First-principles data

[DFT-PBE] MgZnO2 (space group P3m1), P3m1 order with 17% unlike pairs: cell volume per atom = 12.3 Å³ per atom
[DFT-PBEsol] PdFe2Co (space group P3m1), on the lattice of MnFe2Co (remark: doubtful): ħω_p,c = 4.680 eV, direction-averaged ρλ = 5.163 10⁻¹⁶ Ω m², product of resistivity and electron mean free path in the ab plane = 4.349 10⁻¹⁶ Ω m², out-of-plane (c-axis) ρλ product = 8.255 10⁻¹⁶ Ω m²
[HSE06@PBE] arsenic pentafluoride (space group #87): calculated lowest direct bandgap = 6.127 eV
[PET-MAD-S 1.6 (machine-learned potential)] FeSi-type ruthenium monosilicide: longitudinal wave speed cL in a polycrystal = 5.605 km/s, isotropic aggregate VS = 2.926 km/s, Debye temperature ΘD from the average sound velocity = 413.3 K
[DFT-PBE] TiSnS4 (space group #74): lattice constant a = 6.980 Å, unit-cell parameter b = 7.435 Å, unit-cell edge length c = 10.38 Å, density ρ = 3.633 g/cm³, mean nearest-neighbour (NN) spacing = 2.482 Å, minimum first-shell distance around Ti = 2.442 Å
[EAM (force field)] CoPdPt (space group I4mm): cell volume per atom = 13.6 Å³ per atom
[WC] RuNi2Cu (space group #187): DOS near EF (about ±0.2 eV) = 1.125 states/eV per atom, Fermi-surface average of vF = 3.083 10⁵ m/s
[PET-OMat-S (machine-learned potential)] Zr4Co4Sb3As (space group P-43m): longitudinal wave speed cL in a polycrystal = 5.547 km/s, isotropic aggregate VS = 3.210 km/s, Debye temperature ΘD from the average sound velocity = 402.1 K
[DFT-PBEsol] B2 rubidium chloride, +1.2% uniaxial strain along [110] (remark: without LO-TO splitting): highest-frequency Γ mode without LO–TO splitting = 106 cm-1 [measured: RbCl (Fm-3m): highest zone-centre phonon = 118 cm⁻¹ (film, far-infrared transmission)]
[PET-OMAD-S (machine-learned potential)] zinc-blende GaAs (space group F-43m): Hill shear modulus = 37.44 GPa, Young's modulus (Voigt–Reuss–Hill average) = 93.90 GPa, elastic stiffness c11 = 96.98 GPa, elastic stiffness c12 = 46.94 GPa, elastic stiffness c44 = 49.05 GPa, Voigt-Reuss-Hill Poisson ratio ν_VRH = 0.254 [measured: shear modulus = 46.6 GPa, Young's modulus = 120 GPa (zincblende), C11 = 122.1 GPa (zincblende), C12 = 53.5 GPa (zincblende), C44 = 59.4 GPa (zincblende, single crystal, pure), Poisson's ratio = 0.24]
[DFT-r2SCAN] HfCrN2 (space group P-3m1): magnetic moment = 0.61 μB/atom
[SevenNet-0 (machine-learned potential)] La2PbZrO6 (space group #148): Hill shear modulus = 39.68 GPa, Young's modulus (Voigt–Reuss–Hill average) = 103.7 GPa, elastic stiffness c11 = 183.0 GPa, elastic stiffness c12 = 101.2 GPa, elastic stiffness c13 = 40.59 GPa, elastic stiffness c33 = 118.3 GPa
[DFT-PBE] MnNiP (space group #189): heat of formation = -0.57 eV/atom
[DFT-PBEsol] Ba2CaWSe6 (space group #87): heat of formation = -1.21 eV/atom
[PW91] VSi3 (space group #223): DOS near EF (about ±0.2 eV) = 0.545 states/eV per atom, largest atomic spin magnetic moment = 1.080 Bohr magnetons
[DFT-HSE06] BaPbZr2O6 (space group #38): calculated energy band gap = 5.00 eV
[revTPSS] CoPt (space group #221), on the lattice of CoFe: magnetic moment = 0.98 μB/atom [measured: unstrained CoPt (tetragonal, P4/mmm): saturation moment per atom = 1.18 μB (low temperature)]
[DFT-PBEsol] half-Heusler MgAuSn: DOS near EF (about ±0.2 eV) = 0.338 states/eV per atom, Fermi-surface average of vF = 10.12 10⁵ m/s
[SevenNet-0+D3(BJ) (machine-learned potential)] InGaSeTe (space group #160), -3% biaxial strain in the (0001) plane: elastic strain energy = 8.481 meV per atom, half-trace of the in-plane stress tensor (compression negative) = -1.567 GPa
[DFT-PBEsol] TaVO5 (space group #63): density ρ = 4.638 g/cm³, mean nearest-neighbour (NN) spacing = 1.811 Å, lattice constant a = 7.010 Å, unit-cell parameter b = 8.979 Å, unit-cell edge length c = 7.096 Å, V-site bond length averaged over the 5 nearest neighbours = 1.779 Å
[GLLB-SC] Sn3GeSi2N8 (space group #6), -1.5% biaxial strain in the (001) plane: calculated energy band gap = 2.83 eV
[PET-OMat-S (machine-learned potential)] AuCdGa4 (space group #31): heat of formation = -0.04 eV/atom
[SevenNet-l3i5 (machine-learned potential)] HfNb3O8 (space group #111): cell volume per atom = 11.1 Å³ per atom
[DFT-PBE] ZrOTe (space group #115) (remark: doubtful): DOS near EF (about ±0.2 eV) = 0.199 states/eV per atom
[PBE+D3(BJ)] calcium chloride (space group #166) (remark: without LO-TO splitting): highest-frequency Γ mode without LO–TO splitting = 230 cm-1
[vdW-DF-cx] β-silicon carbide, +3% uniaxial strain along [110]: reciprocal of the direction-averaged inverse hole effective mass = 0.502 m0, elastic strain energy = 12.72 meV per atom, uniaxial stress (+ tensile, − compressive) = 12.59 GPa [measured: unstrained SiC (3C, F-43m): hole mass = 0.45 m_e]
[PET-OMAD-S (machine-learned potential)] lead tin fluoride (space group #20), -2% biaxial strain in the (010) plane: cell volume per atom = 16.9 Å³ per atom
[PET-OMat-S (machine-learned potential)] WCo4Ni3 (space group P-4m2): bulk modulus B0 = 207 GPa
[DFT-PBE] Sn5SeTe4 (space group #12): cell volume per atom = 31.6 Å³ per atom
[DFT-r2SCAN] K2ClBr (space group #166), +0.5% biaxial strain in the (0001) plane: out-of-plane strain normal to (0001) = -0.544 %
[rVV10] Cd2FeClBr5 (space group #156), -2.25% biaxial strain in the (0001) plane: out-of-plane strain normal to (0001) = 2.041 %
[DFT-PBE] BaMnSb2 (space group #139), at 0.5 GPa: magnetic moment = 0.00 μB/atom